orthorhombic MnTbO3 / LDA+U / GBT spin-spiral twist rate: 0 ° per nm
orthorhombic ZrO2 (Pca2_1) / r2SCAN / atomic volume: 11.4 A^3/atom; vs observed: volume 11.28 Å³/atom (diffraction)
NiPd3Cu2 (P-3m1) / PBEsol / total magnetic moment per atom: 0.22 μB/atom
Nb3NiSi2 (Pmm2) / r2SCAN / total magnetic moment per atom: 0.00 μB/atom
tetragonal HfO2 / r2SCAN+rVV10 / density ρ: 10.60 g/cm³ / cohesive energy per atom: 7.95 eV per atom; vs observed: HfO2 (monoclinic, P21/c): cohesive energy 7.81 eV per atom (atomization enthalpy at 298 K, thermochemical cycle); HfO2 (tetragonal, P42/nmc): density 10.01 g/cm³ (high-temperature phase)
orthorhombic InPd2 (Pnma) / r2SCAN+rVV10 / G-modulus: 40 GPa / modulus of elasticity in tension: 111 GPa
monoclinic WSnSr2O6 (P2_1/c) / r2SCAN / E_f: -2.51 eV per atom
SrNbWO6 (P4mm) / r2SCAN / computed bandgap: 0.00 eV
monoclinic LiNa5B6O12 (20-3) surface (C2) / r2SCAN / surface energy γ: 0.36 J/m2
CaPtOF2 (P21/c) / r2SCAN / density ρ: 7.24 g/cm³ / energy relative to the most stable decomposition products: 93 meV per atom / cohesive energy per atom: 5.13 eV per atom
trigonal IrAl2KO6 (P312) / r2SCAN+rVV10 (remark: the magnetic order is undecided) / total magnetic moment per atom: 0.20 μB/atom
Hf6Zr2C (Pmn21) / r2SCAN / E_f: -0.21 eV per atom
tetragonal Mn6V3C (I4/mmm) / r2SCAN / computed bandgap: 0.00 eV
Heusler AlTiCo2 / PBEsol / E_f: -0.64 eV per atom; vs observed: formation enthalpy -220 kJ/mol (powder, 298 K, high-temperature direct synthesis calorimetry)
rhombohedral Nb3As4 (R-3m) / r2SCAN+rVV10 / E_f: -0.57 eV per atom
tetragonal AlFe8TaHf2 (001) surface (P-4m2) / r2SCAN / vacuum work function: 4.34 eV